First-principles data

Li3MoO3F3 (R3)
functional: DFT-r2SCAN
V/N: 10.2 A^3/atom

Na₂Rh (Fm-3m), at 4 GPa
functional: DFT-PBEsol
V/N: 21.4 A^3/atom

Ca₄S₃Se (P4/mmm), at 0.5 GPa
functional: TM
V/N: 23.4 A^3/atom

AgTlGeBr₆ (P312)
functional: AM05
V/N: 33.2 A^3/atom

FrCu₃S₂ (P-3m1)
functional: TM
V/N: 26.5 A^3/atom

Ta₄WMoAg₂ (Amm2)
functional: DFT-r2SCAN
V/N: 17.2 A^3/atom

PdSn₂ (Fm-3m)
functional: DFT (LDA)
V/N: 21.8 A^3/atom
experiment: PdSn2 (I41/acd): volume 21.37 Å³/atom (diffraction)

MnCdCl2 (C2/m)
functional: WC
V/N: 21.5 A^3/atom

Fr₂RbBiH₂F₄ (I4/mmm)
functional: DFT-HSE06
V/N: 24.5 A^3/atom

schiavinatoite (BNbO₄)
functional: DFT-PBEsol
V/N: 8.8 A^3/atom
experiment: volume 8.81 Å³/atom (diffraction)

Ca₄AuCu (I422), -2% biaxial strain in the (001) plane
functional: DFT-r2SCAN
V/N: 28.3 A^3/atom

Ba₂Bi₂O₅ (P2₁/c)
functional: DFT-PBEsol
V/N: 18.4 A^3/atom

Ti₂PdNiZn₂In₂ (P-4m2)
functional: DFT-HSE06
V/N: 15.8 A^3/atom

LaSc₅O₉ (Cm)
functional: DFT-PBEsol
V/N: 11.8 A^3/atom

InAl₃NSb₃ (R3m)
functional: MS0
V/N: 25.9 A^3/atom

TiRhAg₂ (I4/mmm), at 4.5 GPa
functional: rev-vdW-DF2
V/N: 15.5 A^3/atom

Hf₃TiP₄ (P3m1), at 2.5 GPa
functional: r2SCAN+SOC
V/N: 17.1 A^3/atom

Rh₂Cu₃ (R-3m)
functional: DFT (LDA)
remark: doubtful
V/N: 12.8 A^3/atom

InGa2Sb3 (Cmc21)
functional: DFT-PBEsol
V/N: 30.5 A^3/atom

Sn2Si3Ge5 (R3m)
functional: PET-OMAD-S (machine-learned potential)
V/N: 24.0 A^3/atom

Ag₂HgCl₃I (P1)
functional: DFT-PBEsol
V/N: 29.8 A^3/atom

MnAg₂AuS₄ (I-42m), -0.5% biaxial strain in the (001) plane
functional: DFT-PBEsol
V/N: 20.4 A^3/atom

cubic MnZrF₆
functional: DFT-HSE06
V/N: 17.6 A^3/atom

Sc5SbBi4 (Immm)
functional: PET-OMAD-S (machine-learned potential)
V/N: 25.8 A^3/atom